crystal	space group	observed	functional	heat of formation [eV atom⁻¹]
CaSiF6	Fm-3m	CaSiF6 (tetragonal): formation enthalpy -3.659 eV/atom (298.15 K)	DFT-r2SCAN	-3.77
LiSi	I41/a	formation enthalpy -36.61 kJ/mol (powder, 298 K)	DFT-r2SCAN	-0.21
NaPdSi	P4/nmm	-	DFT-r2SCAN	-0.39
KAlGe2O6	P-31m	-	HSE06+D3	-2.18
PdAgPb4	I422	-	DFT-r2SCAN	-0.09
LiHgBS3	Cc	-	r²SCAN+rVV10	-0.66
Rb2Cu2SnTe4	Fmm2	-	DFT-HSE06	-0.60
CsSnBr2Cl	P4/mmm	-	r²SCAN+rVV10	-1.47
layered LiCoO2	R-3m	formation enthalpy -678.1 kJ/mol (powder, 298 K, high-temperature oxide melt drop solution calorimetry)	DFT-r2SCAN	-1.75
AcAuSe2	R-3m	-	DFT-r2SCAN	-1.23
LaLuW2N6	Pc	-	r²SCAN+rVV10	-1.23
K2MgPd2	P4/nmm	-	DFT-r2SCAN	-0.22